Crystal & Space group & System & experiment & Functional & Result \\
\hline
Ag$_2$CuPTeSe$_3$(010) surface & Pmn2$_1$, no. 31 & - & - & r2SCAN meta-GGA & surface formation energy 0.15 J m⁻² \\
Hf$_5$Al$_3$N (hafnium aluminum nitride) & P6$_3$/mcm, no. 193 & (20-21) face & - & r2SCAN meta-GGA & surface formation energy 2.17 J m⁻² \\
Sn$_3$AsTe$_2$ & P-3m1, no. 164 & - & - & r2SCAN+rVV10 & ρ 6.68 g cm⁻³; energy relative to competing phases 34 meV atom⁻¹; crystal binding energy relative to isolated atoms 3.26 eV/atom; DOS(E$_F$) 0.45 per eV per atom \\
Ni$_2$MnSeS$_2$ & P6$_3$/mmc, no. 194 & - & - & r2SCAN meta-GGA & magnetic moment 0.00 μ_B/atom \\
stannous selenide & R-3m, no. 166 & - & SnSe (Fm-3m): volume 27.27 Å³/atom (diffraction) & HSE06 hybrid DFT & cell volume per atom 32.3 Å³/atom \\
La$_2$GaAlO$_6$ (lanthanum gallium aluminum oxide) & P2$_1$/c, no. 14 & - & - & HSE06 hybrid DFT & cell volume per atom 11.3 Å³/atom \\
NaIrO2 & R-3m & - & - & r2SCAN meta-GGA & modulus of rigidity 73 GPa; Young's modulus 186 GPa \\
Zn$_8$Si$_{18}$O$_{41}$(BO$_3$)$_2$ & P1, no. 1 & - & - & HSE06 hybrid DFT & calculated minimum direct band gap 5.59 eV \\